First-principles data

When Hf2Zr4RuSn2 in Amm2 is calculated with HISS, the computed band gap is 0.0 eV. When Zn2HgSe2Te in Cm is calculated with CAM-B3LYP, the computed band gap is 3.6 eV. We ran LAK on IrPtPdSi3 in P4mm and found that its computed band gap is 0.0 eV. When ZnGa2S2TeSe in P1 is calculated with LAK, the computed band gap is 2.3 eV. When Fe4As3PSe4 in P-1 (P-1 order with 40% unlike pairs) is calculated with HSE06 hybrid DFT, the computed band gap is 1.2 eV. We ran DFT (PBEsol) on cubic HfO2 and found that its computed band gap is 3.7 eV. When HfO2 (phase not stated) is measured, the band gap is 5.8 eV (approximate). When Sn6Se5Te in C2/m (at 2 GPa) is calculated with DFT (PBEsol), the computed band gap is 0.0 eV. When Rh4Ni3PtGe4 in P-43m (at 9 GPa) is calculated with r2SCAN+SOC, the computed band gap is 0.0 eV. We ran mBJ on ZrSnSi2O8 in I-4 (+3% biaxial strain in the (001) plane) and found that its computed band gap is 3.9 eV. We ran HSE06 hybrid DFT on NaYbO2 in R-3m (remark: doubtful: two programs disagree under PBEsol; 4f levels left out) and found that its computed band gap is 5.9 eV. In the lab, it shows a band gap of 4.5 eV (optical absorption). When GaAl4PAs4 in R3m (+3.38% shear strain between [1-100] and [11-20]) is calculated with SCAN, the computed band gap is 1.3 eV. When Cu3AsS4 in Amm2 is calculated with HSE06 hybrid DFT, the computed band gap is 0.0 eV. In the lab, Cu3AsS4 (Pmn21) shows a band gap of 1.24 eV. When Mo2W2PdPt7 in Pmm2 (+1.5% biaxial strain in the (001) plane) is calculated with r2SCAN meta-GGA, the computed band gap is 0.0 eV. When Ca2Ge4Se3S3 in P2/m (on the lattice of Ca2Sn4Se3S3) is calculated with DFT-LDA, the computed band gap is 0.7 eV. When oxide argyrodite Li6PO5Br is calculated with HSE06 hybrid DFT, the computed band gap is 7.1 eV. We ran HSEsol on IrSn2 in Fm-3m (+0.8% biaxial strain in the (001) plane) and found that its computed band gap is 0.0 eV. In the lab, unstrained IrSn2 (Fm-3m) shows a band gap of 0 eV (a metal, no gap). We ran BEEF-vdW on Mn2FeAs in F-43m (+3% biaxial strain in the (110) plane, other dimensions held) (remark: doubtful) and found that its computed band gap is 0.0 eV. We ran HSE06 hybrid DFT on MgZn2Cl6 in C2/m and found that its computed band gap is 5.9 eV. When Ga4AlB3As8 in Pmm2 is calculated with r2SCAN0, the computed band gap is 1.8 eV. We ran DFT-LDA on NiB4 in R-3m (+1.6% biaxial strain in the (0001) plane, other dimensions held) and found that its computed band gap is 0.0 eV. We ran r2SCAN0 on PtI2Br in C2/c (+2% biaxial strain in the (001) plane) and found that its computed band gap is 1.9 eV. When PbHfSiO5 in C2/c (+0.75% biaxial strain in the (100) plane) is calculated with HSE06 hybrid DFT, the computed band gap is 4.7 eV. We ran r2SCAN0 on Ta2O5 in I4/mmm and found that its computed band gap is 3.6 eV. Measurements on Ta2O5 (phase not stated) find a band gap of 4.0 eV (n-type). We ran evGW0@r2SCAN on NaBaTiBiO6 in F-43m (+1% biaxial strain in the (001) plane, other dimensions held) and found that its computed band gap is 2.5 eV. When Y2Pd2In in P4/mbm is calculated with HSE06 hybrid DFT, the computed band gap is 0.0 eV. We ran LDA+SOC on HgMgTe2 in P3m1 (remark: doubtful: the gap is so narrow that the bands may be crossed or inverted) and found that its computed band gap is 0.0 eV. We ran HSE06 hybrid DFT on Cd2Zn2STe3 in R3m and found that its computed band gap is 0.9 eV. We ran HISS on Hf6NiAs2 in P-62m and found that its computed band gap is 0.0 eV. We ran BEEF-vdW on PrAg2Ga2 in I4/mmm and found that its computed band gap is 0.0 eV. When Ge3SbO4F3 in P1 (on the lattice of Ge3PO4F3) is calculated with evGW@r2SCAN, the computed band gap is 5.0 eV. We ran sX-LDA on Al2InAs3 in Cmc21 (-1.5% uniaxial strain along [001]) and found that its computed band gap is 1.6 eV. We ran r2SCAN0+SOC on La2Mo4O15 in P21/c and found that its computed band gap is 5.7 eV.